Computed values

rhombohedral Li2HfBr6 [R-3, No. 148]
functional: HSE06 hybrid DFT
calculated smallest direct gap: 4.47 eV

trigonal barium zincate (BaZnO2) [P3121, No. 152]
functional: r2SCAN meta-GGA
shallow-donor binding energy in the hydrogenic effective-mass approximation: 40.84 meV
orbit radius of a donor electron in the hydrogenic model: 12.9 Å
static relative permittivity ε_r screening a point charge: 13.6

tetragonal CaPt2Ge2 [P4/nmm, No. 129], (100) face
functional: r²SCAN+rVV10
surface energy per unit area: 1.1 J/m^2

rhombohedral TlBi2CuS4 [R3m, No. 160]
functional: r2SCAN meta-GGA
enthalpy of formation: -0.4 eV atom⁻¹

rhombohedral Si4BC4P [R3m, No. 160]
functional: r2SCAN meta-GGA
enthalpy of formation: -0.3 eV atom⁻¹

rhombohedral zinc chloride (ZnCl2) [R-3m, No. 166]
functional: rev-vdW-DF2
atomic volume: 21 A^3/atom
expt.: ZnCl2 (P21/c): volume = 25.10 Å³/atom (diffraction)

orthorhombic aluminum oxyfluoride (AlOF) [Fddd, No. 70]
functional: r2SCAN meta-GGA
bulk modulus: 218 GPa

trigonal K2ThP2 [P-3m1, No. 164]
functional: HSE06 hybrid DFT
calculated E_g: 1.7 eV

MgO: MgO with 1 B, 1 C and 1 H added, and 1 O removed, in charge state +2, structure 2ca73c
functional: our DFT code (PBEsol)
total energy change from the initial state: -2.22 eV

Ga-doped Ge with a doping level of 10^20.3 cm⁻³ and a growth temperature of 900 °C
functional: HSE (25% exact exchange in Si, 33% in Ge) defect energies with mass action
log10 hole carrier concentration (cm-3): 20.30
log₁₀ of the solubility C_sol in cm⁻³: 20.72

Ir3Au/Ru(0001)
functional: RPBE
lowest energy of exchange with the subsurface layer: 0.18 eV
height of OH above the scaling line: 0.15 eV
U_diss: 1.20 V

orthorhombic ThPtZn [Pnma, No. 62]
functional: r2SCAN meta-GGA
enthalpy of formation: -1.0 eV atom⁻¹

cubic Li2PdBi [F-43m, No. 216], (111) face
functional: r²SCAN+rVV10
surface energy per unit area: 0.7 J/m^2

triclinic TaS2I2 [P-1, No. 2], (001) face
functional: r²SCAN+rVV10
ionization potential (semilocal DFT): 5.39 eV
EA (semi-local DFT): 3.82 eV

SrPb(BO3)2 [R-3]
functional: r²SCAN+rVV10
mass density: 5.48 g/cm3
energy relative to competing phases: 7 meV per atom
atomisation energy per atom: 5.86 eV atom⁻¹

rhombohedral Zn3In2O6 [R3m, No. 160]
functional: r2SCAN meta-GGA
net spin moment: 0.0 μB/atom

orthorhombic BaZn2 [Imma, No. 74]
functional: r2SCAN meta-GGA
mass density: 5.77 g/cm3
energy relative to competing phases: 27 meV per atom
atomisation energy per atom: 1.86 eV atom⁻¹
electronic DOS g(E_F): 0.53 per eV per atom

lithium–oxygen complex in 10 nm thick Ga20In16N36
functional: VASP (PBE+U)
electron capture barrier ΔE_b: 0.139 eV
base-10 logarithm of the SRH lifetime τ_SRH: -7.78 s

monoclinic SnSiS4 [C2/m, No. 12]
functional: r²SCAN+rVV10
enthalpy of formation: -0.6 eV atom⁻¹

4H-SiC, doped with 10^20.28 cm⁻³ Al, grown at 2200 °C with anion share 1
functional: HSE06 defect energies in mass action
log10 hole carrier concentration (cm-3): 19.34
log₁₀ of the solubility C_sol in cm⁻³: 20.30
chemical potential excess over saturation: -0.0199 eV

ZnTe, doped with 10^17 cm⁻³ As, grown at 1000 °C with anion share 0.2
functional: our DFT code (r²SCAN)
remark: in holes, at the solubility limit
log₁₀(doping limit/cm⁻³): 20.50

Ag3NbS4 [P-43m]
functional: r2SCAN meta-GGA
net spin moment: 0.0 μB/atom

GaAs doped to 10^18 cm⁻³ with beryllium, grown at 1000 °C in 10^−3.5 bar of hydrogen with the anion chemical potential a fraction 0 of the way from the anion-poor to the anion-rich limit, and subsequently annealed at 350 °C
functional: VASP (PBEsol with hybrid band edges)
log10 hole carrier concentration (cm-3): 17.97
acceptor ionization energy: 0.0202 eV
log10 of the compensating charge density in e/cm³: 14.46
chemical potential excess over saturation: -0.843 eV

orthorhombic LaIrGa [Pnma, No. 62]
functional: r2SCAN meta-GGA
net spin moment: 0.0 μB/atom